Calculated properties

ZrCo3B2 (P6/mmm) by PBEsol → electronic DOS in a window of about ±0.2 eV centered on the Fermi energy 0.517 states/eV per atom
GeSi3C3Sn (P3m1), +2.4% biaxial strain in the (11-20) plane by PBE → electronic DOS in a window of about ±0.2 eV centered on the Fermi energy 0.158 states/eV per atom, mean in-plane normal stress in the tension-positive convention 6.900 GPa
VMoC2 (R-3m) by PET-OMat-S (machine-learned potential) → mean atomic volume 9.7 Å³ per atom
Rb4SeS4 (P-43m), +4.5% shear strain between [110] and [001] by PBE → avg. NN distance rNN 2.832 Å, minimum first-shell coordination distance d_min of Se 2.413 Å, distance from Se to its farthest first-shell neighbor 2.449 Å
YSc2InN4 (Pmm2), +1.6% biaxial strain in the (001) plane by SevenNet-0 (machine-learned potential) → mean atomic volume 13.0 Å³ per atom
In3Ga2AlP6 (Cm) by r2SCAN → formation enthalpy -0.46 eV per atom
LaNbO4 (Cmmm), at 1.5 GPa by HSE06@PBE → calculated band-gap energy 3.91 eV [experiment: LaNbO4 (monoclinic fergusonite, C2/c) at ambient pressure: band gap 4.35 eV (powder, UV-vis diffuse reflectance)]
V3B4 (Immm), +2% biaxial strain in the (010) plane by PET-MAD-S 1.6 (machine-learned potential) → mean atomic volume 8.7 Å³ per atom [experiment: unstrained V3B4 (Immm): volume 8.52 Å³/atom (diffraction)]
GST-124, nanosheet by r2SCAN (remark: doubtful) → conduction band minimum below the vacuum level 4.08 eV
Ge2SSe (Pm) by r2SCAN+rVV10 → lattice constant a 4.489 Å, lattice constant b 7.414 Å, length of lattice vector c 10.81 Å, mass per unit volume 4.730 g cm⁻³, avg. NN distance rNN 2.465 Å, conventional-cell β 90.21 degrees
MoTi2C2Si (P-6m2) by r2SCAN → mass per unit volume 5.661 g cm⁻³, avg. NN distance rNN 2.207 Å, lattice constant a 3.077 Å, length of lattice vector c 17.44 Å, mean Mo-site bond distance (CN = 3) 2.122 Å
V3GeSe8, sheet, +4.8% biaxial strain in its plane by PBE → magnetic moment 0.06 Bohr magnetons per atom
InAlPAs (R3m), on the lattice of InGaPAs by PET-OMat-S (machine-learned potential) (remark: without LO-TO splitting) → highest optical phonon frequency at Γ 356 cm-1
HfSnO4 (Cmmm), -1.2% uniaxial strain along [001] by WC → calculated band-gap energy 2.36 eV
MgZnSi2O6 (R3) by SevenNet-l3i5 (machine-learned potential) → wavenumber of the lowest-lying optical phonon at the Brillouin zone centre (negative if imaginary) 152.7 cm-1
Ni4GaAl3 (P4/mmm) by PET-OMat-S (machine-learned potential) → wavenumber of the lowest-lying optical phonon at the Brillouin zone centre (negative if imaginary) 113.1 cm-1